DFT results

At the PBEsol level, CaMnFeP2 (I-4m2, No. 119) shows an average volume per atom of 14 Å³ per atom.
According to MACE-MPA-0 (machine-learned potential), delta-AuSn (P63/mmc, No. 194) has an average volume per atom of 24 Å³ per atom. In experiments on it, the volume is 22.35 Å³/atom (diffraction).
According to PBEsol, TaPtAl2 (Pmc21, No. 26) (-2% uniaxial deformation along [001]) has an average volume per atom of 16 Å³ per atom.
According to r2SCAN, NbWMoSi6 (I4mm, No. 107) has an average volume per atom of 14 Å³ per atom.
At the PBE level, YInN2 (P4/mmm, No. 123) shows an average volume per atom of 14 Å³ per atom.
According to rev-vdW-DF2, Hf2P3I3 (Pm, No. 6) (-1% (001) biaxial strain) has an average volume per atom of 30 Å³ per atom.
At the PBEsol level, Hf2TiVN4 (P4mm, No. 99) (-1.2% uniaxial deformation along [100]) shows an average volume per atom of 10 Å³ per atom.
At the r2SCAN level, Hg4SSe3 (P3m1) shows an average volume per atom of 29 Å³ per atom.
At the PBE level, CoNiSi4 (R-3m) shows an average volume per atom of 13 Å³ per atom.
At the r2SCAN level, Ge6SiC5 (Cm) shows an average volume per atom of 13 Å³ per atom.
According to PET-OMAD-S (machine-learned potential), ordered Mg0.5Zn0.5O (R3m, No. 160) (-0.75% (10-10) biaxial strain) has an average volume per atom of 12 Å³ per atom.
At the LDA level, ordered Ta0.5Nb0.5P (Imm2, No. 44) shows an average volume per atom of 15 Å³ per atom.
At the PBE+D3 level, beta-sodium disulfide (P63/mmc, No. 194) (-1.5% (11-20) biaxial strain) shows an average volume per atom of 22 Å³ per atom. In the lab, unstrained NaS (R-3m) shows a volume of 26.23 Å³/atom (diffraction).
At the PBE+D3(BJ) level, cubic barium chloride (Fm-3m, No. 225) shows an average volume per atom of 32 Å³ per atom. Measurements on it find a volume of 32.95 Å³/atom (diffraction).
At the PET-MAD-S 1.6 (machine-learned potential) level, iridium ditelluride (C2/m, No. 12) (-1% (001) biaxial strain) shows an average volume per atom of 24 Å³ per atom. When unstrained IrTe2 (C2) is measured, the volume is 23.77 Å³/atom (100 K, diffraction).
According to PBE, B5N2As3 (Imm2) (at 16 GPa) has an average volume per atom of 10 Å³ per atom.
At the r2SCAN level, ordered Cd0.5Hg0.5Te (P4/mmm, No. 123) shows an average volume per atom of 28 Å³ per atom.
According to MACE-MPA-0 (machine-learned potential), shandite-type Ni3Pb2Se2 (-1.5% (10-10) biaxial strain) has an average volume per atom of 19 Å³ per atom. In the lab, unstrained Ni3Pb2Se2 (R-3m) shows a volume of 18.59 Å³/atom (diffraction).
At the SevenNet-l3i5 (machine-learned potential) level, ordered Hf0.5Zr0.25Ti0.25Se2 (I-4, No. 82) shows an average volume per atom of 24 Å³ per atom.
At the PBE level, WC-type tungsten mononitride shows an average volume per atom of 10 Å³ per atom. In the lab, it shows a volume of 10.23 Å³/atom (diffraction).
At the MACE-MPA-0 (machine-learned potential) level, LiZnC12 (P6/mmm, No. 191) (+1.6% (11-20) biaxial strain) (remark: doubtful: it relaxed to a cell whose proportions differ from the given one's by over 8%) shows an average volume per atom of 12 Å³ per atom.
According to CHGNet 0.3.0 (machine-learned potential), ordered Ge0.0625Si0.9375 (Amm2, No. 38) (+0.5% (010) biaxial strain) has an average volume per atom of 21 Å³ per atom.
According to PET-OMAD-S (machine-learned potential), In2GaAlN4 (P3m1) (+0.5% biaxial strain in the (11-20) plane) has an average volume per atom of 13 Å³ per atom.
At the r2SCAN level, CsAgF3 (I4/mcm, No. 140) (+2.4% (001) biaxial strain) shows an average volume per atom of 18 Å³ per atom. Experiment gives unstrained CsAgF3 (I4/mcm) a volume of 17.94 Å³/atom (diffraction).
At the PBE level, Zn2SnO4 (Pbam) (+1% biaxial strain in the (001) plane) shows an average volume per atom of 12 Å³ per atom.
According to PET-OMat-S (machine-learned potential), ordered Ba1.5Sr1.5MnN3 (P-6, No. 174) (+4.5% (0001) biaxial strain) has an average volume per atom of 23 Å³ per atom.
According to PET-OMAD-S (machine-learned potential), scandium aluminate (R-3c, No. 167) (at a pressure of 2.5 GPa) has an average volume per atom of 9 Å³ per atom. Experiment gives ScAlO3 (Pnma) at ambient pressure a volume of 9.30 Å³/atom (293 K, diffraction).
According to PBEsol, Mg2ScGa3O8 (R-3m, No. 166) has an average volume per atom of 11 Å³ per atom.
At the r2SCAN+D3(BJ) level, CdZnSSe (P3m1) shows an average volume per atom of 23 Å³ per atom.
At the PBE+D3 level, ordered In0.5Ga0.5S0.5Se0.5 (P-6m2, No. 187) (-3% uniaxial deformation along [1-100]) shows an average volume per atom of 25 Å³ per atom.
At the PBE+U level, NaFeP3O9 (P-6c2, No. 188) shows an average volume per atom of 13 Å³ per atom.
According to non-SCC DFTB (tight binding), γ-silicon nitride (Fd-3m, No. 227) (-0.75% (001) biaxial strain) has an average volume per atom of 9 Å³ per atom. As measured, unstrained Si3N4 (P63/m) has a volume of 10.39 Å³/atom (150 K, diffraction).